Calculated properties

Ge4PdPt3 [No. 6] by DFT (PBEsol) -> volume 16.1 Å³ per atom
PbSi4C [Imm2], -3.6% uniaxial strain along [010] by HISS -> volume 18.5 Å³ per atom
ordered ZnS0.5Te0.5 [No. 115], +0.8% uniaxial deformation along [001] by DFT-LDA -> volume 22.7 Å³ per atom
Ca2Cu2GeSi [No. 187] by mBEEF (remark: doubtful: it relaxed to a cell whose proportions differ from the given one's by over 8%) -> volume 20.8 Å³ per atom
ordered Sc0.5Al0.5N [No. 166], P = 5 GPa by r2SCAN meta-GGA -> volume 9.7 Å³ per atom
wurtzite AlP, under biaxial strain of -1% in the (0001) plane by GFN1-xTB (tight binding) -> volume 21.2 Å³ per atom
Au2BaCdZn [No. 22] by HSE06 hybrid DFT -> volume 24.9 Å³ per atom
As2CsV [No. 227] by DFT (PBEsol) -> volume 35.6 Å³ per atom
LiBa2RuO6 [Fm-3m] by SOGGA -> volume 12.6 Å³ per atom
Gd2O7Si2 [No. 12], P = 20 GPa by rigid-ion Morse (force field) (remark: doubtful: it relaxed to a cell whose proportions differ from the given one's by over 8%) -> volume 11.9 Å³ per atom [lab value: Gd2O7Si2 (P-1) at ambient pressure: volume = 12.29 Å³/atom (diffraction)]
InNScTi2 [No. 123] by PET-OMat-S (machine-learned potential) -> volume 15.8 Å³ per atom
CoRhTaZn [No. 119], P = 20 GPa by optB86b-vdW -> volume 12.7 Å³ per atom
Ga2SSeTe [No. 9] by BEEF-vdW -> volume 27.6 Å³ per atom
N3Nb2Ta [No. 194] by vdW-DF3-opt2 -> volume 10.6 Å³ per atom
Al2InNP2 [No. 44], under biaxial strain of +1.5% in the (001) plane by DFT (PBEsol) -> volume 18.3 Å³ per atom
fct CoPt, +2% uniaxial deformation along [001] by MEAM (force field) -> volume 13.6 Å³ per atom [lab value: unstrained CoPt (P4/mmm): volume = 13.34 Å³/atom (diffraction)]
GeMg3Se8Zn3 [No. 12] by SevenNet-0 (machine-learned potential) -> volume 21.3 Å³ per atom
AlGaMn6N2 [No. 225] by optB88-vdW -> volume 10.7 Å³ per atom
MgZnCdSnSe4 [I-4] by MACE-MPA-0 (machine-learned potential) -> volume 29.9 Å³ per atom
CdN6 [No. 5], -2.4% uniaxial deformation along [100] by SevenNet-l3i5+D3(BJ) (machine-learned potential) -> volume 13.4 Å³ per atom
Nb3Sc4Si4V [No. 121] by DFT (PBEsol) -> volume 17.6 Å³ per atom
BeHgMgS3 [No. 44], under biaxial strain of -1.5% in the (001) plane by r2SCAN meta-GGA -> volume 20.3 Å³ per atom
Al2CdTe4 [No. 125] by optPBE-vdW -> volume 32.0 Å³ per atom
CN4Ti2 [No. 164] by r²SCAN+SOC -> volume 10.5 Å³ per atom